First-principles data

With PBEsol+D3(BJ), we obtain for Al5Ga3Ge4O20 (space group P1) (remark: doubtful: it includes the strain energy of another functional's geometry) a formation energy of -2.29 eV per atom.
Calculations on Cu2SiTe4 (space group I-42m) with WC yield a formation energy of -0.02 eV per atom.
With SevenNet-l3i5 (machine-learned potential), we obtain for ScRhGe (space group P-62m) a formation energy of -1.01 eV per atom.
Calculations on a sheet of Ti2Pt3S5Se5 (space group Cm) (layer count 1) with r2SCAN+D3(BJ) yield a formation energy of -0.76 eV per atom.
Calculations on KScSe2 (space group R-3m) with r2SCAN yield a formation energy of -1.89 eV per atom.
With mBEEF, we obtain for LaScO3 (space group P-6m2) (remark: doubtful: it includes the strain energy of another functional's geometry) a formation energy of -3.53 eV per atom.
With LDA, we obtain for Cs2Rb2RhO4 (space group Cm) (remark: doubtful: it includes the strain energy of another functional's geometry) a formation energy of -1.30 eV per atom.
With r2SCAN, we obtain for Cu4ZnCdAl2Te8 (space group Amm2) a formation energy of -0.36 eV per atom.
With r2SCAN, we obtain for In2AlGa5B2P10 (space group Cm) (remark: doubtful: it includes the strain energy of another functional's geometry) a formation energy of -0.29 eV per atom.
Experimentally, CeTi2O6 (C2/m) has a formation enthalpy of -2949 kJ/mol (298 K, oxide melt drop solution calorimetry). With r2SCAN+rVV10, we obtain for CeTi2O6 (space group P-31m) a formation energy of -3.47 eV per atom.
With LDA, we obtain for Y2Ni2Se (space group R-3m) (remark: doubtful: it includes the strain energy of another functional's geometry) a formation energy of -1.01 eV per atom.
Calculations on MgCu5 (space group C2/m) with HSE06 (remark: doubtful: it includes the strain energy of another functional's geometry) yield a formation energy of -0.03 eV per atom.
With r2SCAN, we obtain for SrCaMg6 (space group P4/mmm) a formation energy of -0.03 eV per atom.
Calculations on Ba2IrO4 (space group I4/mmm) with LDA (remark: doubtful: it includes the strain energy of another functional's geometry) yield a formation energy of -2.31 eV per atom.
With PET-MAD-S 1.6 (machine-learned potential), we obtain for Au3SnSb2 (space group I4/mmm) a formation energy of 0.01 eV per atom.
Calculations on Cr3MoB4 (space group Cm) with r2SCAN yield a formation energy of -0.38 eV per atom.
Calculations on Ti4C2GeSn (space group P-6m2) with r2SCAN yield a formation energy of -0.88 eV per atom.
When Al2O3 (phase not stated) is measured, the formation enthalpy is -1676 kJ/mol, or -3.474 eV/atom (298.15 K). Calculations on Rh2O3(II)-type Al2O3 with r2SCAN yield a formation energy of -3.27 eV per atom.
With vdW-DF2, we obtain for Ti5NbAl2C4 (space group P-3m1) a formation energy of -0.78 eV per atom.
Calculations on Ti4MoIr5 (space group P4/mmm) with N12 (remark: doubtful: it includes the strain energy of another functional's geometry) yield a formation energy of -0.69 eV per atom.
With r2SCAN+SOC, we obtain for Pd2Au2AgCu2 (space group C2/m) a formation energy of -0.10 eV per atom.
With PBEsol, we obtain for Rb4Al3InBi4H4 (space group P3m1) a formation energy of -0.25 eV per atom.
Calculations on Mo2W2Cr9 (space group R3m) with r2SCAN+rVV10 yield a formation energy of 0.29 eV per atom.
Calculations on BaPtGa2 (space group R-3m) with r2SCAN yield a formation energy of -0.75 eV per atom.
Calculations on AlB3N2P2 (space group Cm) with rSCAN (remark: doubtful: it includes the strain energy of another functional's geometry) yield a formation energy of -0.37 eV per atom.
With PBEsol+D3, we obtain for ordered GaTe0.5Se0.5 (space group Pnma) a formation energy of -0.42 eV per atom.
Calculations on Na2AgCl3 (space group Immm) with PBEsol+D3(BJ) (remark: doubtful: it includes the strain energy of another functional's geometry) yield a formation energy of -1.55 eV per atom.
With r2SCAN, we obtain for Si4CSn3 (space group Cm) a formation energy of 0.35 eV per atom.
With r2SCAN, we obtain for SrSbS2I (space group P2_1/m) (remark: doubtful: it includes the strain energy of another functional's geometry) a formation energy of -1.28 eV per atom.
With r2SCAN, we obtain for Pd3PtP2Te6 (space group P-3m1) a formation energy of -0.22 eV per atom.
Calculations on AgAlSiTe4 (space group I-4) with PBEsol yield a formation energy of -0.19 eV per atom.
Calculations on SrMg2AsP (space group Cmmm) with r2SCAN yield a formation energy of -1.02 eV per atom.